| crystal | symmetry | system | functional | remark | result | experiment |
|---|---|---|---|---|---|---|
| F₆SSn₄ | #146 | - | r2SCAN+rVV10 | - | formation energy -2.04 eV per atom | - |
| B₅Ga₁₈GdN₂₄ | #1 | (012) facet | r2SCAN | may be polar | surface energy 1.63 J/m² | - |
| BeCu₂S₄Si | #82 | - | r2SCAN+rVV10 | - | magnetic moment 0.00 μB per atom | - |
| Pd₄Au₃Bi intermetallic | #139 | - | r2SCAN+rVV10 | - | magnetic moment 0.00 μB per atom | - |
| CuGeS₇Sc₃ | #148 | - | r2SCAN | - | volume 21.1 Å³ per atom | - |
| CaCu3O4 | Pm-3n | - | r2SCAN+U, with faces that a learned potential relaxed and DFT didn't | - | formation energy of a 5 nm particle, from slabs that a learned potential relaxed and DFT didn't -1.330 eV per atom | - |
| F₄O₂Pb₂Ti | #41 | (120) facet | r2SCAN | - | surface energy 0.56 J/m² | - |
| CaPd3N | Pm-3m | - | r2SCAN | - | volume 15.4 Å³ per atom | - |
| chromium carbide (Cr₄C₃) | #12 | - | PBEsol | - | formation energy -0.07 eV per atom | - |
| Pt4Si | I41/amd | - | r2SCAN | - | density 17.39 g/cm³; energy above competing phases 13 meV/atom; cohesive energy 5.93 eV/atom; states at Fermi level 0.40 per eV per atom | - |
| barium tantalum arsenide (Ba₂TaAs₃) | #15 | - | HSE06 | - | calculated band gap 0.95 eV | - |
| strontium calcium copper oxide (Sr₁₅CaCu₃₂O₃₂) | #115 | - | B3LYP | - | volume 15.4 Å³ per atom | - |
| YSn₄ intermetallic | #87 | (110) facet | r2SCAN | - | surface energy 0.52 J/m² | - |
| Pd8Zn3Al4Ge | Pm-3m | (110) surface, slab: large | BEEF-vdW, on RPBE's structures | - | adsorption energy of H by BEEF-vdW 0.06 eV; adsorption energy of CO by BEEF-vdW -0.49 eV; adsorption energy of H less that of CO by BEEF-vdW 0.55 eV | - |
| Al₂AsNaRu₅Zn₂ | #129 | - | r2SCAN | - | volume 15.0 Å³ per atom | - |
| indium aluminum fluoride (InAlF₄) | #140 | - | r2SCAN | - | density 4.41 g/cm³; energy above competing phases 39 meV/atom; cohesive energy 4.75 eV/atom | - |
| CuBeO2 | P42/mmc | - | r2SCAN+U | - | largest atomic moment 0.65 μB; magnetisation 0.00 T; lead of parallel spins over the best other order -11 meV per magnetic atom | - |
| potassium copper hafnium selenide (KCuHfSe₃) | #11 | - | r2SCAN | - | bulk modulus 36 GPa | - |
| anatase TiO2 | I41/amd | - | HSE06 | - | calculated least direct gap 3.99 eV | smallest direct gap 3.98 eV (anatase, experiment quoted from earlier work) |
| Ru2TaIn | Fm-3m | (111) surface | r2SCAN+rVV10 | - | surface energy 3.26 J/m² | - |
| CsGdF4 | Pmma | - | r2SCAN | - | volume 19.7 Å³ per atom | - |
| hafnium gallium nitride (Hf₂GaN) | #194 | - | r2SCAN | - | formation energy -1.22 eV per atom | - |
| lanthanum aluminum nitride (LaAlN) | #129 | (110) facet | r2SCAN+rVV10 | - | work function 2.46 eV | - |
| Ge4V2O13 | C2 | - | r2SCAN+U | - | volume 15.7 Å³ per atom | - |